Simulation summary

Calculations on the (100) surface of Ta2VRu5 in Pbam (10.7 Å film) with PET-OMat-S (machine-learned potential) yield a specific surface energy of 2.8 J/m^2. Calculations on the (100) face of lead titanium oxide PbTi2O5 in Pmmn (d_slab = 3.7 Å) with HSE12s yield a calculated lowest direct bandgap of 5.296 eV. With BEEF-vdW, we obtain for LaPt4CuGa2 in R-3m a density of states within about 0.2 eV of the Fermi energy of 0.410 states/eV per atom. Calculations on Au2SiTe4 in I-42m with vdW-DF3-opt2 yield a density of states within about 0.2 eV of the Fermi energy of 0.646 states/eV per atom. With AM05, we obtain for a magnesium atom occupying a lithium lattice site (Mg_Li) in dilithium peroxide (LiO) in C2/m (1 in every 24 substituted) (remark: doubtful) a calculated max. energy gap near EF of 1.688 eV. In the lab, undoped LiO (P63/mmc) shows an optical gap of 3.0 eV (powder, 295 K, UV/Vis diffuse reflectance). With rMS-RPBEl, we obtain for the (010) face of ordered Sc0.6Ga0.4N in Immm (d_slab = 8.9 Å) an E_vac − E_VBM of 3.9 eV. Calculations on ordered PbS0.2Se0.6Te0.2 in Cm with DFT-PBEsol (remark: doubtful: the gap is so narrow that the bands may be inverted) yield an average electron effective mass of 0.11 mₑ. Calculations on the (100) face of Ta-Mo compound Ta3Mo5 in I4/mmm (d_slab = 11.2 Å) with mBEEF yield an E_vac − EF of 4.5 eV. With r2SCAN+D3(BJ)-ATM, we obtain for the (100) face of strontium magnesium oxide SrMg2O3 in Immm (d_slab = 5.0 Å) a specific surface energy of 1.8 J/m^2. With DFT-PBEsol, we obtain for the (10-11) surface of CoPt4 in R-3m (4.7 Å film) a density of states within about 0.2 eV of the Fermi energy of 1.238 states/eV per atom, a spin polarisation of the electronic states near the Fermi level of -18.88 % and a maximum local spin moment of 2.022 μB. Calculations on the (001) face of nickel zinc arsenide NiZnAs in P4/nmm (d_slab = 5.5 Å) with hybrid DFT (HSE06) yield a calculated electronic band gap of 0.0 eV. Calculations on the (10-10) face of titanium bismuth phosphide Ti6Bi2P in P-62m (d_slab = 12.5 Å) with DFT (r2SCAN) yield an E_vac − EF of 4.0 eV.